Q: What does DFT-r2SCAN give for tetragonal Mo2RhAl (No. 123)?
A: The lattice constant a is 2.751 Å, the lattice constant c is 7.808 Å, the density is 9.045 g/cm³, the mean distance to the nearest neighbour is 2.744 Å and the mean distance from Al to its 12 nearest neighbours is 2.763 Å.

Q: What does DFT-r2SCAN give for monoclinic Co2Pt2Rh3 (No. 8)?
A: The net magnetic moment is 0.94 μB/atom.

Q: What does DFT-HSE06 give for a neutral Sb vacancy (site 1 of 7) in triclinic In6AlSb7 (No. 1) (28-atom simulation cell)?
A: The calculated gap between filled and empty levels is 0.000 eV.

Task: estimate the DFT-HSE06 result for the (100) surface of BaPdO3 (C2/m) (19.5 Å film).
Answer: calculated smallest direct gap 3.418 eV

Task: estimate the optB88-vdW result for monoclinic Ba4Sr3MgSi4 (No. 6) (remark: doubtful: it includes the strain energy of another functional's geometry).
Answer: formation energy -0.53 eV/atom

Task: estimate the DFT-HSE06 result for a (11-20) slab of trigonal InZnVF6 (No. 149) (10.7 Å thick).
Answer: electron affinity 3.73 eV

Task: estimate the DFT-r2SCAN result for an As-on-Si substitution in hexagonal Co3Si (No. 194) (substituted fraction x = 1/6) (remark: doubtful: the cells may be in different spin or electronic states, so their differences needn't come from the stated change).
Answer: substitution energy 1.31 eV

Task: estimate the PET-OMat-S (machine-learned potential) result for a Cu-on-Ni substitution (next to 6 Ir, 2 Ni and 4 Zr) in orthorhombic Zr2Ir3Ni3 (No. 47) (substituted fraction x = 1/12).
Answer: substitution energy 0.25 eV

Q: What does DFT-PBEsol give for a neutral Mo vacancy (site 3 of 4) in triclinic TaW5Mo3 (No. 2) (36-atom simulation cell)?
A: The density of states within about 0.4 eV of the Fermi level is 0.531 states/eV per atom.

Task: estimate the LAK result for triclinic Ge2Bi2Te5 (No. 1).
Answer: calculated widest gap near the Fermi level 0.264 eV and calculated gap between filled and empty levels 0.264 eV

Task: estimate the DFT-PBEsol result for a (010) slab of orthorhombic Ti6MoCo5 (No. 65) (18.8 Å thick).
Answer: surface energy 2.19 J/m2

Task: estimate the DFT-r2SCAN result for a Sn-on-Pb substitution in monoclinic PbBiO2F (No. 11) (substituted fraction x = 1/6) (remark: doubtful: it includes the strain energy of another functional's geometry).
Answer: substitution energy -0.07 eV

Q: What does PBE0 give for N substituting for O (3-fold site) in CaH2PbO2Br2 (Cm) (1 in 8)?
A: The calculated gap between filled and empty levels is 2.837 eV and the net spin moment of the cell is 1 μB.

Task: estimate the DFT-r2SCAN result for N substituting for C in LaPt2B2C (I4/mmm) (1 in 5).
Answer: substitution energy -1.73 eV

Task: estimate the DFT-r2SCAN result for Na substituting for Ca in 6R-CaSi2 (R-3m) (1 in 8).
Answer: density of states within about 0.4 eV of the Fermi level 0.119 states/eV per atom

Task: estimate the DFT-PBEsol result for an Au-on-Pd substitution (site 1 of 2) in Ni3Ti-type TiPd3 (substituted fraction x = 1/36).
Answer: density of states within about 0.4 eV of the Fermi level 0.541 states/eV per atom

Task: estimate the SCAN result for Au2AgSn4 (R-3m).
Answer: density of states within about 0.4 eV of the Fermi level 0.367 states/eV per atom

Q: What does EAM (force field) give for a (10-10) slab of hexagonal TaPd3 (No. 194) (14.2 Å thick)?
A: The surface energy is 1.26 J/m2.

Task: estimate the DFT-HSE06 result for monoclinic Pt2Pd5 (No. 12).
Answer: calculated band gap 0.00 eV

Q: What does DFT-r2SCAN give for orthorhombic Mn3Ru2CoAs3 (No. 38)?
A: The volume is 14.2 Å³/atom.

Q: What does DFT-r2SCAN give for the (10-11) surface of PtAg (R-3m) (4.8 Å film)?
A: The work function is 5.07 eV.

Task: estimate the OFR2 result for a Br-on-O substitution (site 1 of 3) in orthorhombic Ag2BiO3 (No. 34) (substituted fraction x = 1/12).
Answer: net spin moment of the cell 1.001 μB and largest spin moment on one atom 0.145 μB

Q: What does DFT-r2SCAN give for tetragonal SrMnGe (No. 129)?
A: The density of states within about 0.2 eV of the Fermi level is 0.650 states/eV per atom, the spin polarisation near the Fermi level is -9.00 % and the largest spin moment on one atom is 3.304 μB.
In experiments on it, the ordered moment is 3.29 μB (powder, for Mn, neutron diffraction).

Q: What does DFT-HSE06 give for the (100) surface of In4GaP4Sb (Imm2) (6.3 Å film)?
A: The electron affinity is 4.46 eV.

Q: What does DFT-HSE06 give for a (010) slab of monoclinic La2AgSi (No. 11) (8.8 Å thick)?
A: The density of states within about 0.2 eV of the Fermi level is 0.704 states/eV per atom.

Q: What does DFT-r2SCAN give for a neutral Sn vacancy (4-fold site) in rhombohedral Sn2GeSi3N8 (No. 160) (28-atom simulation cell, with respect to the elemental phases)?
A: The formation energy is 7.14 eV.

Q: What does r2SCAN+SOC give for the (110) surface of Ca5ZnIn4 (P4/mmm) (8.0 Å film) (remark: doubtful: the cells may differ in a second way, such as a distortion that only some of them made, so their differences needn't come from the stated change)?
A: The density of states within about 0.2 eV of the Fermi level is 0.655 states/eV per atom.

Task: estimate the AK13 result for Ru4SbAs3S4 (P1).
Answer: hole mass (harmonic mean over directions) 1.214 m_e

Q: What does DFT-r2SCAN give for the (10-10) surface of Ti6InSb2 (P-62m) (12.5 Å film)?
A: The surface energy is 1.68 J/m2.

Q: What does DFT-HSE06 give for the (10-10) surface of La3Pt2In3 (P-62m) (13.5 Å film)?
A: The work function is 2.83 eV.

Task: estimate the PET-OMAD-S (machine-learned potential) result for Pb4Sn2Te3Se3 (C2/m).
Answer: bulk modulus 44 GPa

Task: estimate the r2SCAN+SOC result for Al substituting for In in Sr3Ag9In2 (C2/m) (1 in 4).
Answer: density of states within about 0.4 eV of the Fermi level 0.404 states/eV per atom